According to HSEsol, the (110) surface plane of MnCoPtGa (F-43m) (4.2 Å film) has an electronic DOS in a window of about ±0.2 eV centered on the Fermi energy of 0.330 states/eV per atom, a spin polarisation of the electronic states near the Fermi level of -26.09 % and a maximum local spin moment of 4.246 Bohr magnetons.
According to PBEsol, Pb substituting for As (4-fold site) in La2Rh4NiAs3 (C222) (1 in 9) (remark: doubtful: it relaxed to a cell whose proportions differ from the given one's by over 8%) has a substitutional energy of 1.95 eV.
At the HSE06 level, a substitutional tantalum impurity at the copper site in Ti4Cu2O (Fd-3m) (1 in 8) (remark: doubtful: it includes the strain energy of another functional's geometry) shows a substitutional energy of 1.22 eV.
According to PBEsol, the (100) surface plane of Pt2CuIn (I4/mmm) (6.0 Å film) has an electronic DOS in a window of about ±0.2 eV centered on the Fermi energy of 0.395 states/eV per atom.
According to HSE06, a neutral Y vacancy (next to 7 Pd, 6 Y and 1 Zn) in Y3Pd2Zn (P-3m1) (36-atom cell) has an electronic DOS in a window of about ±0.4 eV centered on the Fermi energy of 0.560 states/eV per atom.
At the PBEsol level, CuGeAsS (R3m) shows an elastic modulus C33 of 158.0 GPa, an elastic modulus C44 of 30.34 GPa, a Voigt-Reuss-Hill Poisson ratio ν_VRH of 0.301, a vL (polycrystal) of 4.966 km s⁻¹, a S-wave velocity of the polycrystalline material of 2.649 km s⁻¹ and a θD from elastic constants of 326.1 K.
At the PBEsol level, the (110) surface plane of Sr2HgAsSb (Cmc21) (8.8 Å film) shows a surface formation energy of 0.75 J m-2.
As measured, undoped SrCrO4 (monazite-type, P21/c) has a band gap of 2.45 eV (optical absorption). At the r2SCAN+rVV10 level, a substitutional vanadium impurity at the chromium site in scheelite-type SrCrO4 (25% V) shows a computed largest Eg near the Fermi energy of 2.409 eV and a computed E_gap (HOMO-LUMO) of 0.090 eV.